## orthorhombic ScMnSe₃ (Pnma)
PBEsol results
calculated band gap: 0.0 eV

## orthorhombic CClN (Pmmn)
HISS results
calculated band gap: 7.8 eV

## monoclinic C₅FeS₅ (C2/c), at 6 GPa
HSE12 results
calculated band gap: 2.2 eV

## tetragonal Sr₂InBi₅ (I4/mmm), initial space group Fmmm, No. 69
HSE03 results
calculated band gap: 0.0 eV

## rhombohedral LaPdCuLi (R3m), +3.6% shear deformation between [112̄0] and [11̄00]
HSE06 results
calculated band gap: 0.0 eV

## tetragonal NaNbO₃ (P4mm)
HSE06 results
calculated band gap: 3.1 eV
lab value: NaNbO3 (Pbcm): band gap = 3.28 eV (approximate)

## tetragonal Ag₈Ni (I4/mmm), +3% equibiaxial strain in (001)
HSE06 results
calculated band gap: 0.0 eV

## trigonal Be₄CdSe₅ (P3m1)
HSE06 results
calculated band gap: 1.8 eV

## tetragonal AgGaSe₂ (P4₂/m), using the AgAlSe₂ cell parameters
PBEsol results
calculated band gap: 1.7 eV
lab value: unstrained AgGaSe2 (I-42d): band gap = 1.83 eV (polycrystal, 10 K, photoluminescence)

## monoclinic Ge₄SeTe₃ (Pm), +1.6% uniaxial deformation along [100], cell otherwise fixed
GW (G0W0@HSE06) results
calculated band gap: 0.3 eV

## trigonal Co₅Pd₄Ni (P3m1), +1% uniaxial strain parallel to [11̄00]
PBEsol results
calculated band gap: 0.0 eV

## monoclinic Ta₄VFe (C2/m)
HSE06 results
calculated band gap: 0.0 eV

## orthorhombic Co₅Ag₃ (Pmm2)
AM05 results
calculated band gap: 0.0 eV

## tetragonal BaAgCuSb₂ (P4/nmm)
PBEsol results
calculated band gap: 0.0 eV

## BaCaAl4Se4Te4 (C222)
HSEsol results
calculated band gap: 2.8 eV

## rhombohedral Sc₂SbSe (R3̄m), -3.6% equibiaxial strain in (112̄0)
HSE06 results
calculated band gap: 0.0 eV